DFT results

At the PBE level, cubic calcium titanium oxide (space group Pm-3m, no. 221) shows a cell volume per atom of 11.7 Å³ per atom. Experiment gives CaTiO3 (Pnma) a volume of 11.18 Å³/atom (diffraction).